Calculated properties

compound	space group	case	functional	remark	result	lab value
Sr3Al2Ge2	Immm	(010) facet, 9.6 Å thick film	r2SCAN+rVV10	-	work function Φ 3.34 eV	-
Sr2MnCu3Ge4	C222	Ta substituting for Sr, 1 in 6	r2SCAN meta-GGA	-	lattice parameter a 5.842 Å; unit cell dimension b 5.867 Å; unit-cell edge length c 10.61 Å; change in average atomic volume -3.486 %	-
Ti2Ga	Cmcm	(001) facet, 11.3 Å thick film	HSE06 hybrid DFT	doubtful: it includes the strain energy of another functional's geometry	specific surface energy 2.05 J/m²	-
PtAu4	I4/m	(101) facet, 10.3 Å thick film	HSE06 hybrid DFT	doubtful: it includes the strain energy of another functional's geometry	specific surface energy 1.18 J/m²	-
anticotunnite lithium sulphide	-	(010) facet, 9.4 Å thick film	DFT (PBEsol)	-	ionization energy 5.04 eV	-
TaS2H	R3m	sheet, 1-layer slab	SCAN	doubtful: it includes the strain energy of another functional's geometry	enthalpy of formation -0.95 eV/atom	-
KLaSSe	R3m	-	DFT (PBEsol)	-	incompressibility 37 GPa	-
ordered Al0.5In0.5Br3	C2	-	rev-vdW-DF2	-	cell volume per atom 29.3 Å³/atom	-
Be4FeRu3Si4	Imm2	-	DFT (PBEsol)	doubtful: it relaxed to a cell whose proportions differ from the given one's by over 8%	cell volume per atom 10.7 Å³/atom	-
SnSi2GeSe8	C2	-	r2SCAN meta-GGA	doubtful	hole eff. mass (directional harmonic avg.) 0.620 m_0	-
YAgS2	C2/m	(110) surface, 11.5 Å film	HSE06 hybrid DFT	-	ionization energy 6.02 eV	-
La2Ni3MnGe4	P-4m2	As substituting for Ge (site 1 of 3), 1 in 16	r2SCAN meta-GGA	-	lattice parameter a 4.202 Å; unit-cell edge length c 10.02 Å; average nearest-neighbor distance at the 4-coordinate dopant site 2.387 Å; change in average atomic volume 0.038 %	-
YNbSi	I4/mmm	-	r2SCAN meta-GGA	-	enthalpy of formation -0.67 eV/atom	-
LaIr2In2	I4/mmm	(100) surface, 6.4 Å film	r2SCAN+SOC	doubtful: it includes the strain energy of another functional's geometry	specific surface energy 1.21 J/m²	-
rhombohedral trinickel disulfide	-	-	r2SCAN meta-GGA	-	cell volume per atom 13.1 Å³/atom	volume 13.50 Å³/atom (diffraction)
Fe5Al2Si	Fmmm	Ge-for-Al substitution, substitution level 1/8	r2SCAN meta-GGA	doubtful: the cells may be in different spin or electronic states, so their differences needn't come from the stated change	mean density of states in a window of roughly ±0.4 eV centred on EF 0.609 states/eV per atom; spin polarisation of the electronic states near the Fermi level 1.07 %; net spin magnetization integrated over the cell 0.228 Bohr magnetons; maximum spin magnetic moment on a single atom 2.642 Bohr magnetons	-
Pd4AuSn	C2/m	-	DFT-LDA	-	mean density of states in a window of roughly ±0.2 eV centred on EF 0.418 states/eV per atom	-
Co2AsPS2	Pm	-	PET-OMat-S (machine-learned potential)	-	cell volume per atom 14.3 Å³/atom	-
VCoPt14	P4/mmm	neutral Pt vacancy (site 2 of 5), 32-atom cell, from the pure elements	MACE-MPA-0 (machine-learned potential)	-	formation enthalpy 0.75 eV	-
MgY2S4	Cmc21	neutral interstitial F, supercell size: 42 atoms, reference: pure elements	DFT (PBEsol)	-	formation enthalpy -1.96 eV	-
Zr3CoAl3Sn2	P-62m	(10-10) facet, 18.1 Å thick film	DFT (PBEsol)	-	magnetic moment per atom 0.04 μB/atom	-
CaLaNi4In2	Pmm2	-	MS-B86bl	-	mean density of states in a window of roughly ±0.4 eV centred on EF 0.731 states/eV per atom	-
Hf4IrAu	P4/mmm	(110) facet, 6.8 Å thick film	r2SCAN+D3(BJ)	-	work function Φ 3.92 eV	-
Hf3ZrC2N2	R3m	B-for-C substitution (next to 3 Hf and 3 Zr), substitution level 1/8	HSE06 hybrid DFT	-	substitutional energy 0.93 eV	-